DFT results

| compound | space group | case | observed | functional | remark | result |
|---|---|---|---|---|---|---|
| Pb2Ti4O9F2 | C2/m | neutral O vacancy (site 3 of 5), 34-atom cell | undoped Pb2Ti4O9F2 (C2/m): band gap 3.0 eV (powder, UV-visible diffuse reflectance) | r²SCAN+rVV10 | - | calculated largest energy gap near the Fermi level 2.552 eV; calculated occupied-unoccupied gap 0.000 eV |
| yttrium orthoaluminate (YAlO3) | R-3c, #167 | - | - | HSE06 hybrid DFT | - | calculated largest energy gap near the Fermi level 6.818 eV; calculated occupied-unoccupied gap 6.818 eV |
| LiSr2CuO4 | P4/mmm, #123 | neutral missing copper atom (V_{Cu}), periodic cell with 32 atoms | - | HSE06 hybrid DFT | doubtful | calculated largest energy gap near the Fermi level 0.681 eV |
| K2ZnO2 | Ibam | neutral Li interstitial, 30-atom cell | - | HSE06 hybrid DFT | - | calculated largest energy gap near the Fermi level 3.098 eV; calculated occupied-unoccupied gap 0.000 eV |
| NaScBi2O6 | R3, #146 | bismuth-site tellurium (Te_{Bi}) (site 1 of 2), x_Te = 25% | - | r²SCAN0 | doubtful | calculated largest energy gap near the Fermi level 2.036 eV; calculated occupied-unoccupied gap 1.712 eV; total spin moment per cell 1 Bohr magnetons; maximum local spin moment 0.161 Bohr magnetons |
| MgZn5S3Te3 | P3m1, #156 | - | - | HSE06 hybrid DFT | - | calculated largest energy gap near the Fermi level 1.156 eV; calculated occupied-unoccupied gap 1.156 eV |
| PdSe2O5 | C2/c, #15 | palladium-site silver (Ag_{Pd}), 1 out of 4 | - | HSE06 hybrid DFT | doubtful | calculated largest energy gap near the Fermi level 1.828 eV |
| ordered Ga0.375Al0.625As | Pmm2, #25 | - | - | vdW-DF3-opt1 | - | calculated largest energy gap near the Fermi level 1.115 eV; calculated occupied-unoccupied gap 1.115 eV |